First-principles data

ordered SiTe1.25Se0.75 (I-4c2) by DFT-HSE06 => theoretical band gap 2.18 eV
B6Ni9Ra2 (R-3c) by DFT-r2SCAN => theoretical band gap 0.00 eV
IO3Tl (R3m) by DFT-r2SCAN => theoretical band gap 3.09 eV
Ga4Ge6N14Zn3 (P3) by DFT-HSE06 => theoretical band gap 3.34 eV
Cs2F4Sr (I4/mmm) by DFT-HSE06 => theoretical band gap 7.68 eV
AsCa2O24S6Sn (R3) by r2SCANh => theoretical band gap 2.63 eV
Sr4As2S (I-42d) by r2SCAN+rVV10 => theoretical band gap 1.88 eV
SrWO4 (P21/c) by DFT-HSE06 => theoretical band gap 6.34 eV
BN4PZn2 (I-4) by DFT-r2SCAN => theoretical band gap 3.66 eV
Be2MgO10Si2Y2 (P21/c) by DFT-HSE06 => theoretical band gap 5.77 eV
Mo3O8Sr2 (R3m) by DFT-HSE06 => theoretical band gap 2.28 eV
Mg4W3Mo2N10H2 (P63/mmc) by DFT-HSE06 => theoretical band gap 1.09 eV
BiTa7V7TcO40 (Cm) by r2SCANh => theoretical band gap 2.73 eV
Be13C5N2 (Pnma) by GW (G0W0 from r2SCAN) => theoretical band gap 2.67 eV
Al2O6Te (P-31m) by DFT-HSE06 => theoretical band gap 3.78 eV
Cl2Ga2O5Sr3 (I4/mmm) by DFT-HSE06 => theoretical band gap 3.65 eV
Cs2O (P63/mmc) by HSE06+D3 => theoretical band gap 2.34 eV; vs experiment: Cs2O (R-3m): band gap 2.0 eV (n-type)
Cs2F6GaIn (R3) by DFT-HSE06 => theoretical band gap 5.20 eV
AsB (P63mc) by DFT-HSE06 => theoretical band gap 1.89 eV; vs experiment: AsB (zincblende, F-43m): band gap 1.83 eV (single crystal, UV-Vis transmission)
orthorhombic AlDyO3 by DFT-HSE06 (remark: 4f levels left out) => theoretical band gap 7.45 eV
Ba15V32Sb2O83(SeO3)15 (P1) by DFT-HSE06 => theoretical band gap 1.69 eV
FeMg2Os2Ru3Si8 (P-1) by DFT-HSE06 => theoretical band gap 0.83 eV
GeKLaO4 (Pnma) by DFT-HSE06 => theoretical band gap 5.36 eV
La8Li2O26Si6 (P-6) by DFT-r2SCAN => theoretical band gap 3.73 eV
N2Ti3 (R-3c) by DFT-r2SCAN => theoretical band gap 0.00 eV
IrMg2Si (P63/mmc) by DFT-r2SCAN => theoretical band gap 0.00 eV
Bi2O6W (P212121) by DFT-HSE06 => theoretical band gap 3.71 eV
AgBa2Bi (Fm-3m) by HSE06 with spin-orbit coupling => theoretical band gap 0.23 eV
KS9 (C2) by DFT-HSE06 => theoretical band gap 2.53 eV
Ca2Y2Se5 (R-3m) by r2SCAN+rVV10 => theoretical band gap 2.05 eV
DyInS2 (R-3m) by DFT-HSE06 (remark: 4f levels left out) => theoretical band gap 1.51 eV
SSeW (P-3m1) by r2SCAN+rVV10 => theoretical band gap 0.60 eV; vs experiment: SSeW (P3m1): optical gap 1.9 eV (film, 1 layer, 0 K, photoluminescence)